r2SCAN run on h-BN-like AlN with 33.3% Sc substitution on the cation sublattice, layers constrained to be planar, in-plane cell vectors of the wurtzite phase's (0001) plane scaled by +3% biaxial strain, one special quasi-random Al32Sc16N48 cell (remark: not checked against measurements) finished: unit-cell dimension a = 3.361 angstrom, unit-cell dimension along the c axis = 4.369 angstrom
r2SCAN run on C16 Zr2Ni [I4/mcm] finished: length of lattice vector a = 6.471 angstrom, length of lattice vector c = 5.244 angstrom; vs measured: a = 6.509, c = 5.259 Å (303 K, powder XRD)
r2SCAN run on Pd8In2Se (palladium indium selenide) [P4/mmm] finished: length of lattice vector a = 4.029 angstrom, length of lattice vector c = 11.041 angstrom; vs measured: a = 4.007, c = 10.945 Å (powder X-ray diffraction)
LDA run on layered hexagonal phase of GaN containing zinc at 12.5% and zirconium at 12.5% of the cation sites, constrained to stay flat, unstressed, disorder represented by a single Ga36Zn6Zr6N48 quasirandom cell (remark: not checked against measurements) finished: unit-cell dimension a = 3.342 angstrom, unit-cell dimension along the c axis = 4.679 angstrom